Compound; Symmetry; System; measured; Method; Remark; Calculated Eg [eV]
K₂EuGeSe₅; No. 14; -; band gap 1.84 eV (monoclinic); r2SCAN0; -; 2.99
KIO4; I41/a; -; -; r2SCAN0; -; 5.83
fluorite ThO₂; -; -; band gap 5.4 eV (fluorite (cubic), single crystal, spectroscopic ellipsometry); B3LYP; -; 6.45
Sr₂Co₂O₅; No. 46; -; -; r2SCAN+D4; -; 0.64
Sm₂Mn₃Sb₄S₁₂; No. 12; structure from r2SCAN relaxation; optical gap 1.5 eV; r2SCANh; 4f levels left out; 1.71
rock-salt AgCl; No. 225; -; band gap 3.25 eV; HSEsol; -; 2.22
NaMgF3; Pnma; -; -; r2SCAN+D4; -; 8.08
cubic Y₂O₃; No. 206; structure from r2SCAN relaxation; optical gap 5.61 eV (polycrystal, Tauc analysis of the UV absorption edge); TASK; -; 6.29
orthorhombic GeS2; Fdd2; -; GeS2 (amorphous, glass): optical gap 3.2 eV (approximate); r2SCANh; -; 3.54
CsErZnSe3; Cmcm; on the r2SCAN+rVV10 structure; optical gap 2.56 eV (for the face normal to the 10.9 Å axis, at an unstated temperature, by optical absorption, on a single crystal); HSE06 hybrid DFT; 4f levels left out; 3.03
InP; -; -; band gap 1.35 eV (300 K); SCAN; -; 0.95
HgCl; No. 139; geometry from r2SCAN plus rVV10 nonlocal correlation; band gap 3.5 eV; LC-ωPBE; -; 8.22